Benchmark for SrZn2As2 (P-3m1)

### Lattice constant a
| source | value | notes |
|---|---|---|
| DFT-r2SCAN | 4.218 Å | calculated |
| DFT-PBE | 4.261 Å | calculated |
| DFT-PBEsol | 4.19 Å | calculated |
| experiment | 4.223 Å | powder X-ray diffraction |

### Lattice constant c
| source | value | notes |
|---|---|---|
| DFT-PBE | 7.312 Å | calculated |
| DFT-PBEsol | 7.192 Å | calculated |
| DFT-r2SCAN | 7.28 Å | calculated |
| experiment | 7.268 Å | powder X-ray diffraction |